Simulation summary

- HAsO3 (space group C2/c): HSE06 hybrid DFT calculated minimum direct energy gap 4.74 eV
- tetragonal Th3O4Te2 (space group No. 139): HSE06 hybrid DFT calculated minimum direct energy gap 1.57 eV
- tetragonal TiAlLaBaO6 (space group No. 129): HSE06 hybrid DFT calculated minimum direct energy gap 4.40 eV, calculated energy gap including spin-orbit interaction 4.39 eV
- Sc2Mo3O12 (space group Pbcn): HSE06 hybrid DFT calculated minimum direct energy gap 5.25 eV
- hexagonal AgKSe (space group No. 194): HSE06 hybrid DFT calculated minimum direct energy gap 1.06 eV, calculated energy gap including spin-orbit interaction 1.01 eV
- rhombohedral IrIn15O24 (space group No. 148): HSE06 hybrid DFT calculated minimum direct energy gap 1.05 eV, calculated energy gap including spin-orbit interaction 0.71 eV, mass per unit volume 7.41 g/cc, decomposition energy (negative if stable) 6 meV per atom
- tetragonal Al2GaCsAs2Te2 (space group No. 131): HSE06+D3 calculated minimum direct energy gap 1.79 eV, calculated energy gap including spin-orbit interaction 1.63 eV, mass per unit volume 4.92 g/cc, decomposition energy (negative if stable) 37 meV per atom
- tetragonal Li2WO4 (dilithium tungstate) (space group No. 82): HSE06 hybrid DFT calculated minimum direct energy gap 6.66 eV, calculated energy gap including spin-orbit interaction 6.51 eV [observed: Li2WO4 (R-3): optical gap 4.1 eV (direct-transition Tauc fit, Kubelka-Munk Tauc plot)]
- zinc-blende MnSe (space group F-43m): HSE06 hybrid DFT calculated minimum direct energy gap 3.22 eV [observed: MnSe (F-43m): band gap 3.4 eV (film)]
- CaNiO3 (space group Pnma): r2SCAN+U calculated minimum direct energy gap 2.02 eV
- orthorhombic VTaK2N4 (space group No. 61): HSE06 hybrid DFT calculated minimum direct energy gap 2.22 eV, calculated energy gap including spin-orbit interaction 2.22 eV
- monoclinic Nb4Ta4SnO21 (space group No. 13): HSE06 hybrid DFT calculated minimum direct energy gap 2.88 eV, calculated energy gap including spin-orbit interaction 2.76 eV
- Bi2TeO6 (space group P212121): HSE06 hybrid DFT calculated minimum direct energy gap 3.95 eV, calculated energy gap including spin-orbit interaction 3.18 eV
- triclinic NpB6O12 (space group No. 1): HSE06 hybrid DFT calculated minimum direct energy gap 3.70 eV, calculated energy gap including spin-orbit interaction 3.39 eV
- monoclinic Sc3CsTe5 (space group No. 12): r2SCAN+rVV10 calculated minimum direct energy gap 0.73 eV
- Ca2LaMoO5N (space group Cmc21): HSE06 hybrid DFT calculated minimum direct energy gap 4.48 eV, calculated energy gap including spin-orbit interaction 4.37 eV
- rhombohedral IrAgS2 (space group No. 166): HSE06 hybrid DFT calculated minimum direct energy gap 2.19 eV, calculated energy gap including spin-orbit interaction 1.87 eV, mass per unit volume 7.70 g/cc, decomposition energy (negative if stable) -55 meV per atom
- orthorhombic GeSi2 (space group No. 20): HSE06 hybrid DFT calculated minimum direct energy gap 2.56 eV, calculated energy gap including spin-orbit interaction 2.07 eV
- monoclinic LuYO4 (space group No. 8): HSE06 hybrid DFT calculated minimum direct energy gap 5.93 eV
- rock-salt cadmium monosulfide (space group No. 225): r2SCANh calculated minimum direct energy gap 2.99 eV, mass per unit volume 5.94 g/cc, decomposition energy (negative if stable) 88 meV per atom [observed: CdS (hexagonal, P63mc): density 4.82 g/cm³ (298 K); CdS (wurtzite, P63mc): band gap 2.45 eV (direct)]
- hexagonal MgO (magnesium monoxide) (space group No. 194): HSE06 hybrid DFT calculated minimum direct energy gap 5.69 eV, mass per unit volume 3.55 g/cc, decomposition energy (negative if stable) 130 meV per atom [observed: MgO (magnesia, Fm-3m): band gap 7.8 eV; MgO (periclase, cubic, Fm-3m): density 3.6 g/cm³]
- trigonal V3SnPb3NaO12 (space group No. 147): HSE06 hybrid DFT calculated minimum direct energy gap 3.41 eV, mass per unit volume 5.55 g/cc, decomposition energy (negative if stable) 30 meV per atom
- perovskite calcium metastannate: r2SCAN+rVV10 calculated minimum direct energy gap 3.43 eV
- orthorhombic GeS (germanium(II) sulfide) (space group No. 63): HSE06 hybrid DFT calculated minimum direct energy gap 0.71 eV, calculated energy gap including spin-orbit interaction 0.57 eV [observed: GeS (Pnma): smallest direct gap 1.7 eV (single crystal, 20 K, photoreflectance); GeS (phase not stated): band gap 1.65 eV (indirect, bulk)]
- NaSrCaSiO4F (space group Ima2): HSE06 hybrid DFT calculated minimum direct energy gap 7.00 eV
- orthorhombic PdSrO3 (space group No. 62): HSE06 hybrid DFT calculated minimum direct energy gap 1.29 eV
- half-Heusler SnCoTa: DFT (PBEsol) calculated minimum direct energy gap 1.50 eV
- orthorhombic Rb3Mg3CH3Cl8 (space group No. 25): HSE06 hybrid DFT calculated minimum direct energy gap 4.90 eV, calculated energy gap including spin-orbit interaction 4.63 eV
- monoclinic ScVO4 (scandium orthovanadate) (space group No. 12): HSE06 hybrid DFT calculated minimum direct energy gap 4.40 eV [observed: ScVO4 (I41/amd): optical gap 3.49 eV (77 K, lowest band of the luminescence excitation spectrum)]
- tetragonal CrNbO4 (chromium orthoniobate) (space group No. 109): r2SCAN+U calculated minimum direct energy gap 2.30 eV [observed: CrNbO4 (alloy, P42/mnm): band gap 2.39 eV (UV-vis diffuse reflectance)]
- orthorhombic In3LuO6 (space group No. 24): HSE06 hybrid DFT calculated minimum direct energy gap 3.13 eV, calculated energy gap including spin-orbit interaction 3.13 eV
- tetragonal MgLiSbO4 (space group No. 82): HSE06 hybrid DFT calculated minimum direct energy gap 4.43 eV